Calculated properties

| Compound | Symmetry | Case | Functional | Result | measured |
|---|---|---|---|---|---|
| aluminum arsenide | - | at a pressure of 2 GPa | PBE | lattice parameter a 5.679 Å; ρ 3.695 g/cm³; ⟨dNN⟩ 2.459 Å; smallest first-neighbour distance of arsenic 2.459 Å; maximum first-shell bond length around arsenic 2.459 Å; volume strain εV -2.757 % | AlAs (zincblende, F-43m) at ambient pressure: a = 5.661 Å (298 K), density = 3.7 g/cm³ (298 K) |
| otavite (CdCO3) | R-3c | +4.5% biaxial strain in the (0001) plane | PBEsol | lattice parameter a 5.183 Å; c-axis length 15.13 Å; ρ 4.880 g/cm³; ⟨dNN⟩ 1.509 Å; smallest first-neighbour distance of carbon 1.300 Å; maximum first-shell bond length around carbon 1.300 Å | unstrained CdCO3 (R-3c): a = 4.92, c = 16.296 Å (X-ray powder diffraction); unstrained CdCO3 (otavite, R-3c): density = 4.96 g/cm³ (synthetic) |
| Co2NiSi6 | I4/mmm | - | PBE | lattice parameter a 3.808 Å; c-axis length 16.15 Å; ρ 4.893 g/cm³; ⟨dNN⟩ 2.318 Å; smallest first-neighbour distance of cobalt 2.306 Å; maximum first-shell bond length around cobalt 2.339 Å | - |
| zinc indium sulfide | - | sheet | LDA | lattice parameter a 3.816 Å; ⟨dNN⟩ 2.391 Å; thickness t measured between outermost atomic centres 9.287 Å; smallest first-neighbour distance of indium 2.383 Å; maximum first-shell bond length around indium 2.702 Å | - |
| tetragonal MnFe3Pd2Pt2 | P4mm | -3.6% [001] uniaxial strain | PBE | lattice parameter a 2.798 Å; c-axis length 14.39 Å; ρ 12.17 g/cm³; ⟨dNN⟩ 2.666 Å; smallest first-neighbour distance of palladium 2.654 Å; maximum first-shell bond length around palladium 2.798 Å | - |
| tetragonal LaLuN2 | P4/mmm | - | LDA | lattice parameter a 3.513 Å; c-axis length 4.978 Å; ρ 9.242 g/cm³; ⟨dNN⟩ 2.484 Å | - |
| xanthoconite (silver thioarsenite) | - | -1% [001] uniaxial strain | r²SCAN | lattice parameter a 12.01 Å; lattice constant b 6.392 Å; c-axis length 16.78 Å; ρ 5.418 g/cm³; ⟨dNN⟩ 2.360 Å; smallest first-neighbour distance of silver 2.462 Å | Ag3AsS3 (C2/c): a = 12, b = 6.26, c = 17.08 Å (structure determination, on the paper's own axes); unstrained Ag3AsS3 (xanthoconite, C2/c): density = 5.5 g/cm³ |
| orthorhombic Ti5Nb | Pmm2 | (001) plane strained biaxially by -1% | PBEsol | lattice parameter a 2.749 Å; lattice constant b 4.515 Å; c-axis length 7.970 Å; ρ 5.577 g/cm³; ⟨dNN⟩ 2.658 Å; smallest first-neighbour distance of titanium 2.599 Å | - |
| CaCeZr2O7 | Imma | +1.5% biaxial strain in the (100) plane | PBE | lattice parameter a 7.381 Å; lattice constant b 7.714 Å; c-axis length 10.80 Å; ρ 5.128 g/cm³; ⟨dNN⟩ 2.156 Å; smallest first-neighbour distance of cerium 2.257 Å | - |
| In2SeS | - | sheet, +2.4% uniaxial strain along the shortest lattice vector | PBE | lattice parameter a 4.084 Å; lattice constant b 20.56 Å; ⟨dNN⟩ 2.593 Å; thickness t measured between outermost atomic centres 5.469 Å; smallest first-neighbour distance of selenium 2.661 Å; maximum first-shell bond length around selenium 2.679 Å | - |
| orthorhombic Ge2ZrTiO6 | Pmm2 | - | PBEsol | lattice parameter a 3.850 Å; lattice constant b 7.643 Å; c-axis length 4.421 Å; ρ 4.854 g/cm³; ⟨dNN⟩ 1.944 Å; min. NN distance for Ti 1.710 Å | - |
| Ba3NAs | Pm-3m | +0.5% uniaxial strain along [111] | r²SCAN | lattice parameter a 5.417 Å; ρ 5.233 g/cm³; ⟨dNN⟩ 2.931 Å; smallest first-neighbour distance of arsenic 3.822 Å; maximum first-shell bond length around arsenic 3.839 Å; average strain perpendicular to the loading direction -0.130 % | - |